formula & space group & case & observed & functional & result \\
\hline
orthorhombic CsAgBr$_2$ & Cmcm, No. 63 & - & - & HSE06 hybrid DFT & calculated least direct gap 3.79 eV \\
α-Zr$_2$N$_2$S & - & - & - & HSE06 hybrid DFT & calculated least direct gap 2.60 eV \\
cubic PtCu$_3$Be$_4$ & Im$\bar{3}$m, No. 229 & - & - & r2SCAN meta-GGA & formation energy -0.27 eV/atom \\
orthorhombic MgPdSn & Pnma, No. 62 & - & - & r2SCAN meta-GGA & net magnetic moment 0.00 μB/atom \\
hexagonal Sc$_2$CP & P6$_3$/mmc, No. 194 & - & - & r2SCAN meta-GGA & formation energy -0.96 eV/atom \\
tetragonal HfTcH & P4/nmm, No. 129 & treated as non-magnetic & - & r2SCAN meta-GGA & volume 12.7 Å³/atom \\
rhombohedral Pb$_4$HgTe$_5$ & R$\bar{3}$m, No. 166 & - & - & r²SCAN+rVV10 & volume 32.8 Å³/atom \\
hexagonal Ca$_2$Zn$_2$I & P6$_3$/mmc, No. 194 & - & - & r2SCAN meta-GGA & resistivity at 300 K of a square wire 8 nm wide in r2SCAN 33.5 μΩ cm \\
RbAuF2 & R-3m & - & - & r2SCAN meta-GGA & formation energy -1.83 eV/atom \\
tetragonal ThGa$_2$ & I4$_1$/amd, No. 141 & - & formation enthalpy -165.3 kJ/mol (298.15 K, high-temperature gallium solution calorimetry) & r²SCAN+rVV10 & formation energy -0.75 eV/atom \\
tetragonal Li$_2$HgO$_2$ & I4/mmm, No. 139 & - & - & r2SCAN meta-GGA & formation energy -1.48 eV/atom \\
orthorhombic Ca$_3$Hg & Pnma, No. 62 & - & - & r2SCAN meta-GGA & density 3.77 g/cm³ \\